Sr2CaPd3Si6 [C2/m]; HISS; volume per atom: 20.2 A^3/atom
aluminum oxide [P63/mmc]; BLYP; volume per atom: 9.6 A^3/atom [measured: Al2O3 (R-3c): volume = 8.50 Å³/atom (diffraction)]
BaLaTe2 [C2/m]; r2SCAN+SOC; volume per atom: 38.3 A^3/atom
wurtzite ZnTe [P63mc], at 1 GPa; MACE-MPA-0 (machine-learned potential); volume per atom: 29.3 A^3/atom [measured: ZnTe (P63mc) at ambient pressure: volume = 27.59 Å³/atom (diffraction)]
ScAlWO6 [P-31c]; MACE-MPA-0+D3(BJ) (machine-learned potential); volume per atom: 10.7 A^3/atom
indium arsenate [I41/a]; r2SCANh; volume per atom: 10.8 A^3/atom
hcp manganese; HSE06; volume per atom: 10.1 A^3/atom [measured: Mn (I-43m): volume = 12.21 Å³/atom (298 K, diffraction)]
HfTa4 [C2/m]; PBEsol; volume per atom: 18.3 A^3/atom
ScIr2Ga [Fm-3m]; MS-B86bl; volume per atom: 15.0 A^3/atom
MgZnTe2 [P-4m2], 3 + 3 superlattice; PET-OMAD-S (machine-learned potential); volume per atom: 30.6 A^3/atom
Ga5AlSb5As [P3m1]; PET-MAD-S 1.6 (machine-learned potential); volume per atom: 27.9 A^3/atom
TaNb2Sb3 [Imm2]; MACE-MPA-0 (machine-learned potential); volume per atom: 21.5 A^3/atom